Simulation summary

| formula | space group | case | theory | remark | result | lab value |
|---|---|---|---|---|---|---|
| La2WO6 | P21/c, no. 14 | sulfur atom occupying an oxygen lattice site (site 2 of 3), 1 in 24 | HISS | - | theoretical maximum bandgap in the neighbourhood of the Fermi energy 4.156 eV; theoretical energy separation between the highest filled and lowest empty states 4.156 eV | - |
| Sr3ScCrO6 | R-3c, no. 167 | - | HSE06 hybrid DFT | not the ground state | theoretical maximum bandgap in the neighbourhood of the Fermi energy 4.062 eV; theoretical energy separation between the highest filled and lowest empty states 4.062 eV; largest atomic spin magnetic moment 2.562 μ_B | - |
| CuRhSnSe4 | Imma, no. 74 | iridium atom occupying a rhodium lattice site, 1 in 4 | TPSSh | - | theoretical maximum bandgap in the neighbourhood of the Fermi energy 0.787 eV; theoretical energy separation between the highest filled and lowest empty states 0.787 eV | - |
| MgZnGa2Al2O8 | Imm2, no. 44 | - | GW (G0W0 from r2SCAN) | - | theoretical maximum bandgap in the neighbourhood of the Fermi energy 6.048 eV; theoretical energy separation between the highest filled and lowest empty states 6.048 eV | - |
| NaBa4CuC2O10 | I-42m | - | GW (G0W0 from r2SCAN) | - | theoretical maximum bandgap in the neighbourhood of the Fermi energy 3.492 eV; theoretical energy separation between the highest filled and lowest empty states 3.492 eV | - |
| chalcopyrite MgSiP2 | I-42d | Co substituting for Mg, 1 in 16 | HSE06 hybrid DFT | - | theoretical maximum bandgap in the neighbourhood of the Fermi energy 1.892 eV; theoretical energy separation between the highest filled and lowest empty states 1.892 eV; total magnetization of the cell 3 μ_B; largest atomic spin magnetic moment 2.522 μ_B | undoped MgSiP2 (chalcopyrite, I-42d): band gap = 2.34 eV (UV-vis-NIR transmittance) |
| BaH2I2O7 | C2/c, no. 15 | - | DFT (PBEsol) | - | theoretical maximum bandgap in the neighbourhood of the Fermi energy 3.526 eV; theoretical energy separation between the highest filled and lowest empty states 3.526 eV | - |
| InGaO3 II | - | selenium atom occupying an oxygen lattice site (4-fold site), 1 in 18 | DD-r2SCANH | - | theoretical maximum bandgap in the neighbourhood of the Fermi energy 3.264 eV; theoretical energy separation between the highest filled and lowest empty states 3.264 eV | undoped InGaO3 (β-Ga2O3 type, C2/m): band gap = 3.3 eV (approximate) |
| Cu3PSSe3 | Cm, no. 8 | - | r2SCAN meta-GGA | - | theoretical maximum bandgap in the neighbourhood of the Fermi energy 0.431 eV; theoretical energy separation between the highest filled and lowest empty states 0.431 eV | - |
| Sc4C3 | I-43d, no. 220 | rhodium atom occupying a scandium lattice site, 1 in 16 | HSE06 hybrid DFT | - | theoretical maximum bandgap in the neighbourhood of the Fermi energy 0.873 eV; theoretical energy separation between the highest filled and lowest empty states 0.873 eV | - |
| MgZn6O7 | I-4m2, no. 119 | - | HSE06 hybrid DFT | - | theoretical maximum bandgap in the neighbourhood of the Fermi energy 2.667 eV; theoretical energy separation between the highest filled and lowest empty states 2.667 eV | - |
| WMo3S3Se5 | Pm, no. 6 | tellurium atom occupying a selenium lattice site (site 4 of 5), 1 in 10 | r2SCAN+D3(BJ)-ATM | - | theoretical maximum bandgap in the neighbourhood of the Fermi energy 0.893 eV; theoretical energy separation between the highest filled and lowest empty states 0.893 eV | - |
| pyrite-type GeN2 | Pa-3, no. 205 | tungsten atom occupying a germanium lattice site, 1 in 8 | DD-PBE0 | - | theoretical maximum bandgap in the neighbourhood of the Fermi energy 1.172 eV; theoretical energy separation between the highest filled and lowest empty states 1.172 eV; total magnetization of the cell 2 μ_B; largest atomic spin magnetic moment 1.083 μ_B | - |
| HgZn3S4 | Pm, no. 6 | - | r2SCAN+rVV10 | - | theoretical maximum bandgap in the neighbourhood of the Fermi energy 1.557 eV; theoretical energy separation between the highest filled and lowest empty states 1.557 eV | - |
| Cd2HgZn3S6 | Pm, no. 6 | neutral mercury antisite on the cadmium site (site 2 of 2), 24-atom cell | HSE06 hybrid DFT | - | theoretical maximum bandgap in the neighbourhood of the Fermi energy 1.840 eV; theoretical energy separation between the highest filled and lowest empty states 1.840 eV | - |
| BaCa2ZnSe4 | Cmcm, no. 63 | neutral zinc vacancy, 32-atom cell | r2SCAN+rVV10 | - | theoretical maximum bandgap in the neighbourhood of the Fermi energy 2.072 eV; theoretical energy separation between the highest filled and lowest empty states 0.000 eV | - |